* NbSiC2 (space group P63mc): SevenNet-l3i5 (machine-learned potential) V/N 12.4 Å³ per atom
* orthorhombic Mg3ZnO4 (space group #65): WC V/N 9.6 Å³ per atom
* rhombohedral RbLaCl4 (space group #166): DFT-PBE V/N 32.6 Å³ per atom
* orthorhombic PdSn4 (space group #68): DFT-PBE V/N 24.8 Å³ per atom; vs measured: volume = 23.55 Å³/atom (diffraction)